In3Se [R-3m] was studied in r²SCAN-L, where its density of states within about 0.4 eV of the Fermi level equals 0.387 states/eV per atom.
Within PBEsol, the (0 1 0) facet of ZrSb [Cmcm] (10.4 Å thin film) is found to have a surface energy of 1.04 J/m2.
Within HSE06, the Ga_Ge defect in BaB2GeO6 [R-3] (1 out of 7) is found to have a calculated widest gap near the Fermi level of 5.567 eV, a calculated gap between filled and empty levels of 0.253 eV, a net spin moment of the cell of 1 μB and a largest spin moment on one atom of 0.084 μB.
The (0 0 1) facet of MgRuO4 [P2/c] (12.6 Å thin film) was studied in BEEF-vdW, where its work function equals 6.04 eV.
Within PBEsol, the (0 0 1) facet of Y2Sb [Pnma] (14.4 Å thin film) is found to have a density of states within about 0.2 eV of the Fermi level of 1.317 states/eV per atom.
The Sb_Pb defect in MgPbBr4 [P2/m] (1 out of 4) was studied in LDA, where its net spin moment of the cell equals 0.998 μB and its largest spin moment on one atom equals 0.253 μB.
Within PBEsol, the (10-10) facet of Ba7Sr4Ca [P-3m1] (5.8 Å thin film) is found to have a work function of 2.46 eV.
Within HISS, CoTeBr [R3m] is found to have a hole mass (harmonic mean over directions) of 0.693 m_e.
Within DD-RSH-CAM, the Te_Al defect in orthorhombic perovskite ScAlO3 (1 out of 8) is found to have a calculated gap between filled and empty levels of 2.738 eV, a net spin moment of the cell of 1 μB and a largest spin moment on one atom of 0.195 μB.
Within r²SCAN+SOC, the (1 1 0) facet of Ti3TaIn2 [P4/mmm] (9.3 Å thin film) is found to have a surface energy of 1.79 J/m2.
tetragonal CsTcO4 was studied in PBEsol, where its volume equals 20.8 Å³/atom.
Within SOGGA, the (0 1 0) facet of CuGeNO [Pmc21] (13.5 Å thin film) (remark: doubtful: it includes the strain energy of another functional's geometry) is found to have a surface energy of 1.45 J/m2.
Within OFR2, La3Pt9ZnB2 [P-3m1] is found to have a density of states within about 0.4 eV of the Fermi level of 0.238 states/eV per atom.
The (11-20) facet of CoWP2 [P63/mmc] (4.9 Å thin film) was studied in optB86b-vdW (remark: doubtful), where its density of states within about 0.2 eV of the Fermi level equals 0.676 states/eV per atom.
Within r2SCAN, Ti3MoRh2 [P-3m1] is found to have a volume of 14.9 Å³/atom.
Within HSE06, the Se_S defect in ordered Mg0.25Zn0.75S [I-42m] (1 out of 16) (remark: doubtful) is found to have a calculated widest gap near the Fermi level of 3.540 eV. Measurements on Mg0.25Zn0.75S (alloy, P63mc) find a band gap of 3.95 eV (film, 300 K, optical transmission).